First-principles data

According to DFT-LDA, zirconium monosilicide (Cmmm) (in the unit cell of TiSi) has a speed of sound (shear waves, polycrystal) of 3.930 km s⁻¹ and a Debye temperature from elastic wave velocities of 547.0 K.
According to r2SCAN+rVV10, tricalcium tungstate (R-3) ((0001)-plane biaxial strain: -1%) has a calculated E_gap of 3.69 eV. As measured, unstrained Ca3WO6 (P21/c) has a band gap of 3.6 eV (powder, diffuse reflectance).
At the r2SCANh level, magnesium manganese selenide (MgMnSe2) (P-4m2) (pressure: 1 GPa) shows a maximum site-projected spin moment of 4.406 μ_B.
At the PET-OMAD-S+D3(BJ) (machine-learned potential) level, zinc gallium sulfide (I-42m) shows a formation energy of -0.84 eV/atom.
At the GGA-PBEsol level, lithium cobalt gallium oxide (LiCo2GaO4) (C2/m) (pressure: 8 GPa) shows a distance from Ga to its farthest first-shell neighbor of 2.077 Å and a relative change in volume ΔV/V0 of -6.661 %.
At the PET-MAD-S 1.6 (machine-learned potential) level, titanium niobium nitride (TiNb5N6) (P-6m2) shows a wavenumber of the lowest-lying optical phonon at the Brillouin zone centre (negative if imaginary) of 84.32 cm-1.
At the DFT-LDA level, AsO6PbSb (P-31c) ((0001)-plane biaxial strain: -2.4%) shows an effective mass of electrons of 0.34 m_e.
At the PBE+rVV10L level, trigonal tellurium (P3221) shows a cell volume per atom of 33.4 Å³/atom. Measurements on it find a volume of 33.99 Å³/atom (diffraction).
At the GW (G0W0 from PBE) level, zinc telluride ((001)-plane biaxial strain: +0.8%) shows a calculated minimum direct band gap of 2.183 eV. In experiments on unstrained ZnTe (F-43m), the band gap is 2.2 eV (approximate).
According to GGA-PBEsol, HfSnGe2O8 (Cmm2) has a cell parameter a of 6.498 Å, a b-axis lattice constant of 6.537 Å, a lattice constant c of 6.124 Å, a ρ_calc of 7.281 g/cc, a mean nearest-neighbor separation of 1.930 Å and a distance from oxygen to the closest atom in its first coordination shell of 1.899 Å.
According to rev-vdW-DF2, tin germanide (SnGe5) (Imm2) has an electronic density of states near the Fermi level (within about 0.2 eV) of 0.056 states/eV per atom.
At the DFT-LDA level, NaCl-type stannous selenide ((001)-plane biaxial strain: +0.75%) shows a cell volume per atom of 25.9 Å³/atom. Experiment gives unstrained SnSe (Fm-3m) a volume of 27.27 Å³/atom (diffraction).
At the GGA-PBE level, GeO4Si (P1) (P1 ordering, 50% unlike pairs) shows an energy relative to the C2 ordering with 75% unlike pairs of -5.402 meV per atom.
At the GGA-PBEsol level, SnSi5C6 (Pm) shows a cell parameter a of 5.481 Å, a b-axis lattice constant of 3.159 Å, a lattice constant c of 7.753 Å, a ρ_calc of 4.098 g/cc, a mean nearest-neighbor separation of 1.898 Å and a lattice parameter β (conventional cell) of 90.03 deg.
According to r2SCAN+D3(BJ), iridium ditelluride (P-3m1) ((11-20)-plane biaxial strain: +1.5%) has a strain component in the direction normal to (11-20) of -1.194 %.
According to CHGNet 0.3.0 (machine-learned potential), theta-tantalum(III) nitride (P-6m2) (remark: without LO-TO splitting) has a highest phonon wavenumber at q = 0 (without LO–TO splitting) of 536 cm-1.
At the PBE+D3(BJ) level, Ga3InSSe3 (P3m1) (remark: without LO-TO splitting) shows a highest phonon wavenumber at q = 0 (without LO–TO splitting) of 313 cm-1.
According to PET-OMat-S (machine-learned potential), lanthanum cobalt aluminum oxide (La2CoAlO6) (P4/mmm) has a cell volume per atom of 11.1 Å³/atom.
According to PET-MAD-S 1.6 (machine-learned potential), strontium zirconium titanium oxide (Sr4ZrTi3O12) (Pmmm) ((010)-plane biaxial strain: +0.5%) has a cell volume per atom of 12.6 Å³/atom.
According to PBE+D3(BJ), AuBiH4 (Cmmm) (at 3 GPa) has a cell volume per atom of 11.8 Å³/atom.
At the GGA-PBE level, Au2Cl3Cs2I3 (Fmm2) (uniaxially strained by -2.4% along [001]) (remark: doubtful) shows a strain-induced change in total energy of 1.183 meV per atom.
According to TPSS, diniobium pentoxide (P2/m) (remark: doubtful: it includes the strain energy of another functional's geometry) has a formation energy of -2.66 eV/atom. Measurements on Nb2O5 (P2/m) find a formation enthalpy of -454 kcal/mol (high-temperature form, 298 K).
According to r2SCAN+rVV10, ZrHf2SSe5 (P3m1) (+0.5% uniaxial strain along [0001]) has a strain averaged over the two transverse directions of -0.027 %.
At the r²SCAN level, HgTe (P3221) (+2% biaxial strain in the (0001) plane) shows a reciprocal of the direction-averaged inverse hole effective mass of 0.768 m_e, a strain-induced change in total energy of 1.637 meV per atom and an average of the two in-plane principal stresses (tension taken as positive) of 0.372 GPa. In experiments on unstrained HgTe (F-43m), the hole mass is 0.5 m_e.